Simulation summary

crystal  space group  theory  result  observed
NdPt2Pb  P63/mmc  r²SCAN  crystallographic density D<sub>x</sub> 13.94 g/cm^3; E<sub>compound</sub> − E<sub>competing</sub> phases 54 meV per atom; electronic density of states at the Fermi level N(E<sub>F</sub>) 0.49 per eV per atom  -
AlLiO<sub>2</sub>  I4<sub>1</sub>/amd, tetragonal  r2SCAN0  total magnetic moment per atom 0.00 μB per atom  -
Ga2Zr3N4  R-3m  GGA-PBE  ΔH<sub>f</sub> -1.01 eV/atom  -
Hf<sub>2</sub>Eu<sub>2</sub>O<sub>7</sub>  P-4m2, tetragonal  r²SCAN  calculated energy band gap 0.06 eV  -
K<sub>2</sub>CO<sub>3</sub>  Fmm2, orthorhombic  r²SCAN  ΔH<sub>f</sub> -1.86 eV/atom  K2CO3 (P21/c): formation enthalpy -1151 kJ/mol (298 K, compiled standard value)
Ag<sub>2</sub>CsPS<sub>4</sub>  I222, orthorhombic  r2SCAN+rVV10  mean atomic volume 25.1 Å³ per atom  -
TlThF5  P-1  HSE  calculated energy band gap 5.74 eV  -
GaInHgTe<sub>4</sub>  I-4, tetragonal  r2SCAN+rVV10  ΔH<sub>f</sub> -0.37 eV/atom  -
AlInLi<sub>2</sub>S<sub>4</sub>  I-4, tetragonal  DD-r2SCANH with spin-orbit coupling  calculated energy band gap 4.93 eV  -
CsI<sub>4</sub>  P2<sub>1</sub>/c, monoclinic  HSE  calculated E<sub>g</sub>^dir 2.51 eV  -
Mg<sub>3</sub>Li<sub>7</sub>Si<sub>2</sub>  P-3m1, trigonal  HSE  calculated energy band gap 0.00 eV  -
RePb<sub>2</sub>O<sub>4</sub>F<sub>3</sub>  Cc, monoclinic  r2SCAN+rVV10  crystallographic density D<sub>x</sub> 8.04 g/cm^3; E<sub>compound</sub> − E<sub>competing</sub> phases 29 meV per atom; cohesion energy 4.93 eV/atom  -
SnKS<sub>2</sub>  R-3m, rhombohedral  r²SCAN  mean atomic volume 25.5 Å³ per atom  volume 24.89 Å³/atom (diffraction)
FeW<sub>4</sub>Si<sub>2</sub>B  I4/mcm, tetragonal  r²SCAN  total magnetic moment per atom 0.28 μB per atom  -
Ag<sub>3</sub>TeBr  R3, rhombohedral  r2SCAN+rVV10  mean atomic volume 24.7 Å³ per atom  -
TiBAsO<sub>6</sub>  Ima2, orthorhombic  HSE  calculated energy band gap 5.41 eV  -
Pb<sub>2</sub>OI<sub>2</sub>  Ibam, orthorhombic  r2SCAN+rVV10  crystallographic density D<sub>x</sub> 7.17 g/cm^3; E<sub>compound</sub> − E<sub>competing</sub> phases 29 meV per atom; cohesion energy 3.36 eV/atom  -
Mg<sub>3</sub>CuO<sub>4</sub>  I4/mcm, tetragonal  r²SCAN  ΔH<sub>f</sub> -2.40 eV/atom  -
C2N2S2  Fdd2  r2SCAN+D4  ΔH<sub>f</sub> 0.56 eV/atom  -
TiOs<sub>2</sub>Ge  Fm-3m, cubic  r²SCAN  total magnetic moment per atom 0.00 μB per atom  -
Mn<sub>2</sub>SrO<sub>4</sub>  P-1, triclinic  r2SCAN+U+rVV10  ΔH<sub>f</sub> -2.37 eV/atom  -
Al<sub>2</sub>Mg<sub>2</sub>Te<sub>2</sub>Se<sub>3</sub>  P-3m1, trigonal  HSE06+D3  mean atomic volume 24.7 Å³ per atom  -
KPF<sub>6</sub>  P-3m1, trigonal  r2SCAN+rVV10  ΔH<sub>f</sub> -3.01 eV/atom  KPF6 (phase not stated): formation enthalpy -2350.6 kJ/mol
NbOF<sub>3</sub>  C2, monoclinic  r2SCAN+rVV10  total magnetic moment per atom 0.00 μB per atom  -
NbTc2Ge  Fm-3m  r²SCAN  ΔH<sub>f</sub> -0.32 eV/atom  -
Cr<sub>2</sub>CaP<sub>2</sub>  I4/mmm, tetragonal  r²SCAN  total magnetic moment per atom 0.00 μB per atom  -
BeCd<sub>3</sub>S<sub>4</sub>  P6<sub>3</sub>mc, hexagonal  r2SCAN+rVV10  crystallographic density D<sub>x</sub> 4.51 g/cm^3; E<sub>compound</sub> − E<sub>competing</sub> phases 31 meV per atom; cohesion energy 3.39 eV/atom  -
CrF3  R-3c  HSE  calculated energy band gap 5.21 eV  -
Ta<sub>4</sub>CN<sub>3</sub>  P6<sub>3</sub>/mmc, hexagonal  r²SCAN  ΔH<sub>f</sub> -1.14 eV/atom  -
HAsOBr2  P-1  r2SCAN+D4  crystallographic density D<sub>x</sub> 3.55 g/cm^3  -
UCaTe<sub>2</sub>  P4/mmm, tetragonal  GGA-PBE  total magnetic moment per atom 0.00 μB per atom  -
ordered CaBr<sub>0.5</sub>Cl<sub>1.5</sub>  P4<sub>2</sub>nm, tetragonal  DD-r2SCANH with spin-orbit coupling  DD-r²SCANH E<sub>g</sub>(min. direct) − E<sub>g</sub>(fundamental) 0.03 eV  -